According to CHGNet 0.3.0 (machine-learned potential), SnC<sub>2</sub>O<sub>6</sub> (#5) has an atomic volume of 10.6 Å³/atom.
At the PET-OMat-S (machine-learned potential) level, BaEuTi<sub>2</sub>O<sub>6</sub> (#123) shows an atomic volume of 12.6 Å³/atom.
At the PBEsol level, TaVWN3 (Amm2) (-2.4% uniaxial strain along [001]) shows an atomic volume of 9.6 Å³/atom.
At the PBEsol level, Zr2TiPdSi4 (Pm) (+3% uniaxial strain along [001]) shows an atomic volume of 16.0 Å³/atom.
According to PBE, Ge<sub>6</sub>SSe<sub>2</sub>Te<sub>3</sub> (#12) has an atomic volume of 24.4 Å³/atom.
According to PBEsol, BaYMn<sub>2</sub>O<sub>5</sub> (#123) (NSP calculation) has an atomic volume of 11.5 Å³/atom. Experiment gives BaYMn2O5 (P4/nmm) a volume of 13.08 Å³/atom (diffraction).
At the PBE level, Sr<sub>2</sub>Cl<sub>2</sub>BrI (#160) (+3.6% isotropic strain within the (0001) plane) shows an atomic volume of 36.0 Å³/atom.
According to PBE+D3(BJ), SnSTe (#11) has an atomic volume of 26.5 Å³/atom.